{"formula": "GaS", "sg": "R-3m", "observed": "GaS (3-layer polytype, R-3m): band gap = 2.55 eV (film, room-temperature photoluminescence)", "xc": "HSE06+D3(BJ)", "computed lowest direct bandgap [eV]": 2.597}
{"formula": "NiSiP₂", "sg": "P4̄m2", "xc": "DFT (r2SCAN)", "volume [A^3/atom]": 16.7}
{"formula": "AgCuAl4", "sg": "R-3m", "xc": "DFT (PBEsol)", "bulk modulus [GPa]": 98}
{"formula": "Ge₂N₂O", "sg": "Cmc2₁", "case": "-1% [010] uniaxial strain", "xc": "DFT (PBEsol)", "ΔE vs. the undeformed cell [meV/atom]": 0.585, "longitudinal stress in uniaxial tension (+) or compression (−) [GPa]": -1.360}
{"formula": "Mg2GeO4", "sg": "P-3m1", "xc": "SevenNet-l3i5 (machine-learned potential)", "formation energy [eV per atom]": -2.29}
{"formula": "Zn₆S₃SeTe₂", "sg": "P3m1", "xc": "DFT (r2SCAN)", "mh* (harmonic average over directions) [m_0]": 0.319}
{"formula": "In₃BN₄", "sg": "P4̄3m", "case": "6 GPa", "xc": "DFT (r2SCAN)", "volume [A^3/atom]": 12.1}
{"formula": "Al₅P₂As₂Sb", "sg": "I4̄m2", "xc": "TASK", "average electron effective mass [m_0]": 0.36}
{"formula": "GaAl3N3P", "sg": "Cm", "case": "-1.5% biaxial strain in the (010) plane", "xc": "HISS", "computed bandgap [eV]": 1.66}
{"formula": "Mo2PtRh", "sg": "P4/mmm", "xc": "PET-MAD-S 1.6 (machine-learned potential)", "remark": "without LO-TO splitting", "ω_max(Γ) [1/cm]": 211}
{"formula": "MgZnO₂", "sg": "P3̄m1", "case": "10 GPa", "xc": "DFT (r2SCAN)", "ΔV/V0 [%]": -4.879}
{"formula": "TaSi", "sg": "P2₁3", "xc": "hybrid DFT (HSE06)", "remark": "doubtful: it includes the strain energy of another functional's geometry", "formation energy [eV per atom]": -0.54}
{"formula": "LaPdZnGe₂", "sg": "I4̄m2", "xc": "hybrid DFT (HSE06)", "mean density of states in a window of roughly ±0.2 eV centred on EF [states/eV per atom]": 0.187, "polycrystalline shear modulus in the Voigt-Reuss-Hill approximation [GPa]": 52.85, "Hill-averaged Young's modulus [GPa]": 134.6, "elastic stiffness c11 [GPa]": 165.8, "elastic stiffness c12 [GPa]": 54.40, "elastic stiffness c13 [GPa]": 72.17}
{"formula": "cubic germanium monoselenide", "observed": "GeSe (Pnma): volume = 22.91 Å³/atom (diffraction)", "xc": "hybrid DFT (HSE06)", "remark": "doubtful: the cell's symmetry or starting geometry may have kept it from a lower structure", "volume [A^3/atom]": 22.1}
{"formula": "PbCdSe2", "sg": "R3m", "xc": "HISS+SOC", "computed lowest direct bandgap [eV]": 1.596, "mh* (harmonic average over directions) [m_0]": 0.558}
{"formula": "In₃Ga₂P₂Sb₃", "sg": "R3m", "case": "+1% uniaxial deformation along [0001], cell otherwise fixed", "xc": "DFT (r2SCAN)", "lowest ω_opt(Γ) (< 0 if imaginary) [1/cm]": 29.40}
{"formula": "In2Ga2AsSb3", "sg": "Pmm2", "case": "+2% biaxial strain in the (100) plane", "xc": "SevenNet-0 (machine-learned potential)", "lowest ω_opt(Γ) (< 0 if imaginary) [1/cm]": 39.33}
{"formula": "BiNO₂F₆", "sg": "Cmmm", "xc": "SevenNet-l3i5+D3(BJ) (machine-learned potential)", "volume [A^3/atom]": 15.4}
{"formula": "Pt₂MgGa", "sg": "P4/mmm", "case": "using the Pt₂AgGa cell parameters", "xc": "DFT (PBEsol)", "mean density of states in a window of roughly ±0.2 eV centred on EF [states/eV per atom]": 0.245}
{"formula": "SrSnS2", "sg": "Cm", "xc": "TASK", "average electron effective mass [m_0]": 0.23}
{"formula": "PbSnSe₂", "sg": "P4/mmm", "case": "-1.6% (001) biaxial strain", "xc": "BEEF-vdW", "ΔE vs. the undeformed cell [meV/atom]": 6.039, "average in-plane stress (tensile positive) [GPa]": -2.090}
{"formula": "SrCuGa", "sg": "P4/nmm", "case": "using the SrRhGa cell parameters", "xc": "HISS", "computed bandgap [eV]": 0.00}
{"formula": "β-silver cadmium iodide", "sg": "I4̄2m", "case": "-1.2% (100) biaxial strain", "xc": "DFT (r2SCAN)", "remark": "without LO-TO splitting", "ω_max(Γ) [1/cm]": 143}
{"formula": "Ge₂NiF₆", "sg": "P3̄", "xc": "r2SCAN+rVV10", "remark": "doubtful", "formation energy [eV per atom]": -2.16}
{"formula": "Ti3Cu4", "sg": "I4/mmm", "case": "-2% biaxial strain in the (001) plane", "xc": "hybrid DFT (HSE06)", "computed bandgap [eV]": 0.00}
{"formula": "Sc₂SiGeO₇", "sg": "Cm", "xc": "DFT (PBEsol)", "lowest ω_opt(Γ) (< 0 if imaginary) [1/cm]": 109.6, "average high-frequency dielectric constant": 3.735, "zero-frequency electronic refractive index (directional average)": 1.933}
{"formula": "In₅N₂P₂As", "sg": "R3m", "xc": "MACE-MPA-0 (machine-learned potential)", "bulk modulus [GPa]": 69}
{"formula": "Mg₃HgO₄", "sg": "Cmmm", "xc": "SevenNet-0 (machine-learned potential)", "formation energy [eV per atom]": -2.00}
{"formula": "epsilon-indium monoselenide", "observed": "band gap = 1.31 eV (4 K, near-band-edge photoluminescence peak)", "xc": "HSE06+D3(BJ)", "computed lowest direct bandgap [eV]": 1.171}
{"formula": "MgCaO₂", "sg": "Pmmn", "xc": "DFT (r2SCAN)", "bulk modulus [GPa]": 136}
{"formula": "YCu", "sg": "P6₃/mmc", "xc": "DFT (LDA)", "mean density of states in a window of roughly ±0.2 eV centred on EF [states/eV per atom]": 1.195, "mean Fermi velocity ⟨vF⟩ [10⁵ m/s]": 2.381}
{"formula": "Pd₃Pt₃Ag₂", "sg": "C2/m", "xc": "EAM (force field)", "polycrystalline transverse sound velocity [km s⁻¹]": 1.948, "Debye characteristic temperature from elastic data [K]": 265.6}